Simulation summary

Formula, Symmetry, System, Functional, Remark, Result, experiment
BAlNSb, P3m1, at 4 GPa, PBEsol, -, atomic volume 14.0 Å^3/atom, -
CoVSi, Pnma, -, r²SCAN+rVV10, -, D(E) averaged from about 0.4 eV below to about 0.4 eV above E_F 0.618 states/eV per atom, -
γ-AlTi, -, -, PBEsol, -, atomic volume 15.8 Å^3/atom, -
CuK2Cl4, P4/mmm, -, WC, not the ground state, max. atomic spin moment m_s 0.480 μB, -
LaPTe3, P21/m, -, MACE-MPA-0 (machine-learned potential), doubtful: it relaxed to a cell whose proportions differ from the given one's by over 8%, ΔH_f -0.75 eV/atom, -
Ni2CoCu3P3, Amm2, -, vdW-DF-C09, -, atomic volume 11.6 Å^3/atom, -
TiSiO4, F-43m, on the lattice of SnSiO4, LDA, -, m_e* 3.78 m_e, -
MoW2Si6, C222, -, PBEsol, -, atomic volume 13.3 Å^3/atom, -
O3-CoNaO2, R-3m, +0.8% uniaxial strain along [1-100], r2SCAN, -, lattice parameter a 2.900 Å; unit-cell edge length c 15.41 Å; volumetric mass density 5.078 g/cc; nearest-neighbor distance averaged over all atoms 2.028 Å; min. Co–1NN distance 1.936 Å; first-shell Co bond distance (max.) 1.943 Å, "unstrained CoNaO2 (rhombohedral layered, R-3m): a = 2.888, c = 15.599 Å (300 K, hexagonal setting, powder XRD)"
Cd4Se3Te, Cm, +2.25% shear strain between [010] and [100], SCAN, -, m_e* 0.08 m_e, -
KLaTi2O6, P4/mmm, -, PBEsol, -, bulk modulus 190 GPa, -
TaSi3C2Ge2, P3m1, -, PET-MAD-S 1.6 (machine-learned potential), -, softest optical mode frequency at q = 0 (negative if unstable) 38.03 cm-1, -